First-principles data

tin arsenide in I4/mmm by DFT-LDA → average DOS within approximately ±0.4 eV of the Fermi level 0.400 states/eV per atom
Li4BrCl3 in Pm-3m by GGA-PBEsol → orientationally averaged electronic relative permittivity εr,∞ 3.186, zero-frequency electronic refractive index (directional average) 1.785, double refraction (ne − no) 0.000
In5GaSb3As3 in Cm by TPSS → ΔEf -0.13 eV/atom
MgBi intermetallic in P-6m2, Bi-site Au (Au_Bi), 1-in-18 doping, with +1% equibiaxial strain parallel to (0001) by GGA-PBEsol → average DOS within approximately ±0.4 eV of the Fermi level 0.517 states/eV per atom
α′-CoFe, (110) surface, 10.0 Å thick layer by GGA-PBE → surface formation energy 2.32 J/m²
Mn4Cu in R-3m by GGA-PBEsol → atomic volume 10.6 A^3/atom
indium aluminum antimonide (In2AlSb3) in I-4m2 by HSE06@PBE → computed bandgap energy 0.91 eV
WGeSi in I4mm, Ge-site As (As_Ge), site fraction 1/9 by PET-MAD-S 1.6 (machine-learned potential) → substitution energy E_sub 0.27 eV
Ge2TiSiN4O2 in P1, C substituting for N (site 2 of 4), 25% C by GGA-PBEsol → net spin magnetic moment per cell 1 μ_B, largest single-site spin moment (m_max) 0.356 μ_B
InAs, (110) film, about 11 Å thick, with Sb for the outermost As by DFT-LDA → E_vac − E_CBM 4.37 eV
Ta3N5 in Cmcm by GGA-PBEsol → atomic volume 12.7 A^3/atom; vs experimental value: volume 12.82 Å³/atom (diffraction)
Al2AsSb in Cm, (010) surface, 13.2 Å thick layer by GGA-PBEsol → surface formation energy 0.65 J/m²
MgCu5S6 in Cm, Al substituting for Cu (site 1 of 5), 10% Al by GGA-PBE → average DOS within approximately ±0.4 eV of the Fermi level 0.692 states/eV per atom
cadmium mercury zinc sulfide (CdHgZn3S5) in R3m, (11-20) surface, 7.8 Å thick layer by GGA-PBEsol → average nearest-neighbor distance ⟨dNN⟩ 2.314 Å, distance between the top and bottom atomic planes of the slab 6.764 Å, shortest nearest-neighbor distance 2.239 Å
silver diphosphide in P21/c, (001) surface, 14.2 Å thick layer by HSE06@PBE (remark: doubtful: the step to a band edge, which was taken from another method's bands, may not hold here) → computed bandgap energy 0.51 eV
InGaAsN in Pmc21 by GGA-PBEsol → ΔEf -0.16 eV/atom
zinc-blende tantalum monocarbide, (110) surface, 5.1 Å thick layer by r²SCAN+SOC → computed bandgap energy 0.00 eV
Si7C3 in Cm by LAK → average DOS within approximately ±0.4 eV of the Fermi level 0.177 states/eV per atom
CoAg in P-6m2, (11-20) surface, 9.3 Å film by GGA-PBEsol → magnetic moment 0.91 Bohr magnetons per atom
BiSbTe3 in R3m, sheet, 1 layer by HSE → computed bandgap energy 1.22 eV
cobalt platinum nickel silicide (CoPt2NiSi2) in R3m by MACE-MPA-0 (machine-learned potential) (remark: without LO-TO splitting) → highest-frequency Γ mode without LO–TO splitting 356 cm-1
BiSbS3 in P21/m, sheet, 1 layer by DFT-LDA → computed bandgap energy 0.73 eV
BaSn5 intermetallic in P6/mmm, (11-20) surface, 5.3 Å thick layer by DFT-LDA (remark: doubtful) → average DOS within approximately ±0.2 eV of the Fermi level 0.356 states/eV per atom
scandium indium nitride (Sc5InN6) in C2/m, (100) surface, 14.3 Å thick layer by GGA-PBEsol → surface formation energy 2.86 J/m²
Sn2SSe in Amm2 by rev-vdW-DF2 (remark: doubtful: the k-points may have missed a band edge, or a crossing of bands) → reciprocal of the direction-averaged inverse hole effective mass 0.113 m₀
SnSi11 in Cm by optB88-vdW → ΔEf 0.07 eV/atom
iridium platinum germanide (IrPtGe2) in Pmn21, (100) surface, 3.7 Å thick layer by GGA-PBEsol → work function φ 4.82 eV
Ta3WMo2 in Amm2 by EAM (force field) → shear modulus (VRH average) 95.24 GPa, aggregate Young's modulus Y (VRH) 251.7 GPa, ω_max(Γ) of the simulation cell 226.3 cm-1, ΔE_mix vs. Fmmm W2Mo and Fmmm Ta2Mo -5.219 meV per atom, Hill-averaged Poisson ratio 0.321, speed of sound (longitudinal, polycrystalline) 4.878 km s⁻¹
indium aluminum gallium nitride (In3AlGa2N6) in P31m by GGA-PBEsol → Vickers hardness HV from an empirical formula 10.95 GPa, speed of sound (longitudinal, polycrystalline) 6.381 km s⁻¹, aggregate shear-wave velocity VS 3.413 km s⁻¹, θD from the mean sound velocity 479.9 K
SnSiO4 in P-421m, (001) surface, 11.9 Å film by PBE+D3(BJ) → E_vac − E_CBM 5.21 eV
Re2N in P63/mmc by SevenNet-0 (machine-learned potential) → atomic volume 11.7 A^3/atom
In2Ga2AlP5 in Cm, neutral Ga vacancy (site 1 of 2), 30-atom cell by PBE+D3(BJ) (remark: doubtful: the moment doesn't fit the electron count, so bands are partly filled on this k-mesh) → computed largest eigenvalue gap in the neighborhood of the Fermi level 0.499 eV, computed HOMO-LUMO gap 0.000 eV